Simulation summary

compound & symmetry & case & lab value & method & remark & result \\
\hline
In$_{2}$Ga$_{2}$P$_{3}$Sb & R3m & - & - & DFT-PBEsol & - & elastic tensor component C$_{33}$ 128.8 GPa; elastic tensor component C$_{44}$ 30.91 GPa; VRH Poisson's ratio 0.278; H$_{V}$ (empirical estimate) 5.113 GPa; longitudinal sound speed in the polycrystalline material 4.748 km/s; polycrystalline transverse sound velocity 2.634 km/s \\
Li$_{2}$YBiTe$_{4}$ & P2/m & - & - & PET-MAD-S 1.6 (machine-learned potential) & - & isotropic shear modulus μ (Hill approximation) 18.48 GPa; VRH-averaged elastic modulus E 46.34 GPa; VRH Poisson's ratio 0.254; longitudinal sound speed in the polycrystalline material 3.103 km/s; polycrystalline transverse sound velocity 1.782 km/s; θ$_{D}$ from elastic constants 191.1 K \\
SrAgZn & P4/nmm & on the lattice of SrPtZn & - & DFT (r2SCAN) & - & mean NN distance 2.828 angstrom; average nearest-neighbor distance at the 4-coordinate Ag site 2.631 angstrom \\
ordered Ga$_{0.25}$In$_{0.75}$N & Pmn2$_{1}$ & - & - & GFN1-xTB (tight binding) & - & lowest ω$_{opt}$(Γ) (< 0 if imaginary) 67.45 cm⁻¹ \\
CaCu$_{2}$Si & P6$_{3}$/mmc & - & - & DFT-PBEsol & - & elastic tensor component C$_{33}$ 103.2 GPa; elastic tensor component C$_{44}$ 23.36 GPa; VRH Poisson's ratio 0.261; longitudinal sound speed in the polycrystalline material 5.258 km/s; polycrystalline transverse sound velocity 2.989 km/s; θ$_{D}$ from elastic constants 381.9 K \\
tetragonal CHN & - & - & - & HSE06+D3 & doubtful: two programs disagree under rVV10 & atomic volume 13.9 Å3/atom \\
Cd4HgSe2Te3 & R3m & - & - & DFT (r2SCAN) & - & conduction-band effective mass 0.05 mₑ \\
Sr2Au2Zn3Si3 & C2 & - & - & hybrid DFT (HSE06) & - & density of electronic states g(E) within roughly 0.4 eV on either side of the Fermi level 0.297 states/eV per atom; highest Gamma-point phonon wavenumber of the calculated cell 267.5 cm⁻¹ \\
YZrAl & P4/nmm & - & - & OFR2 & - & E$_{form}$ -0.31 eV per atom \\
ScZrRuPt & I-4m2 & - & - & DFT-PBEsol & - & unit cell dimension a 4.577 angstrom; unit-cell edge length c 6.514 angstrom; mass density 10.52 g cm⁻³; mean NN distance 2.809 angstrom; average distance from Pt to its 8 nearest neighbors 2.809 angstrom \\
Au3AgNi2 & P4/mmm & - & - & AM05 & - & net magnetization 0.05 Bohr magnetons per atom \\
SrYZn & P4/nmm & - & - & MACE-MPA-0 (machine-learned potential) & - & lowest ω$_{opt}$(Γ) (< 0 if imaginary) 65.81 cm⁻¹ \\
SrCaZr$_{2}$O$_{6}$ & Imm2 & on the lattice of SrCaTi2O6 & - & HSE03+SOC & - & lowest ω$_{opt}$(Γ) (< 0 if imaginary) -90.94 cm⁻¹ \\
Ge2SSe & I41/amd & - & - & WC & - & E$_{form}$ -0.27 eV per atom \\
KTaN$_{2}$ & I-42d & - & - & DFT-PBEsol & - & atomic volume 18.2 Å3/atom \\
In$_{3}$Al$_{3}$P$_{5}$As & Cm & - & - & PET-OMat-S (machine-learned potential) & - & θ$_{D}$ from elastic constants 357.1 K \\
Ti2TaIr & P42/mmc & - & - & vdW-DF-cx & doubtful: it includes the strain energy of another functional's geometry & E$_{form}$ -0.57 eV per atom \\
CdLa$_{3}$Y$_{2}$ & P4/mmm & - & - & SevenNet-0 (machine-learned potential) & - & E$_{form}$ -0.09 eV per atom \\
EuGe2-type BaSi$_{2}$ & - & -1.5% biaxial strain in the (0001) plane & - & HSEsol & - & density of electronic states g(E) within roughly 0.2 eV on either side of the Fermi level 0.218 states/eV per atom; average band velocity magnitude at E$_{F}$ 6.283 10⁵ m/s; energy difference ΔE with respect to the unstrained lattice 5.588 meV per atom; avg. in-plane stress (+ = tension) -2.439 GPa \\
CdSn$_{2}$O$_{5}$ & Cmcm & - & - & DFT (r2SCAN) & - & lowest ω$_{opt}$(Γ) (< 0 if imaginary) 66.80 cm⁻¹ \\
In$_{2}$AlGaSe$_{4}$ & P1 & -0.8% biaxial strain in the (001) plane & - & DFT (r2SCAN) & - & calculated electronic band gap 0.76 eV \\
Ga$_{3}$P$_{2}$Sb & I-4m2 & +2.4% biaxial strain in the (001) plane & Ga3P2Sb (alloy, F-43m): band gap = 1.65 eV (film) & DFT (r2SCAN) & - & calculated minimum direct band gap 0.721 eV \\
Yb6LuScO2 & Fm-3m & - & - & HSEsol & - & density of electronic states g(E) within roughly 0.2 eV on either side of the Fermi level 0.728 states/eV per atom \\
SiC & Cmmm & at 6 GPa & - & r2SCAN+D3(BJ) & - & longest C–X distance (X = first-shell neighbor) 1.365 angstrom; volumetric strain -5.013 % \\
InGa$_{5}$ScSb$_{7}$ & R3m & - & - & hybrid DFT (HSE06) & - & atomic volume 30.8 Å3/atom \\
Ag$_{5}$Al & P-62m & - & - & DFT (r2SCAN) & - & E$_{form}$ -0.03 eV per atom \\
La4C4S3O & Cm & - & - & RS-DDH+SOC & - & calculated electronic band gap 3.27 eV \\
Cs$_{2}$KRbS$_{2}$ & P-4m2 & - & - & PET-MAD-S 1.6+D3(BJ) (machine-learned potential) & - & atomic volume 40.2 Å3/atom \\
RbY2InS4 & P-6m2 & - & - & hybrid DFT (HSE06) & - & atomic volume 26.5 Å3/atom \\
NbCoNiAl & F-43m & at 6 GPa & - & SevenNet-l3i5 (machine-learned potential) & - & lowest ω$_{opt}$(Γ) (< 0 if imaginary) 18.37 cm⁻¹ \\
Mg$_{2}$Cd$_{3}$Se$_{2}$S$_{3}$ & Cm & - & - & DFT-PBEsol & - & mass density 4.228 g cm⁻³; mean NN distance 2.502 angstrom; unit cell dimension a 13.75 angstrom; b-axis lattice constant 4.155 angstrom; unit-cell edge length c 10.14 angstrom; interaxial angle β in the conventional cell 119.8 degrees \\
Y$_{3}$Zn$_{2}$CdIn$_{6}$ & C2/m & - & - & DFT-PBEsol & - & atomic volume 22.2 Å3/atom \\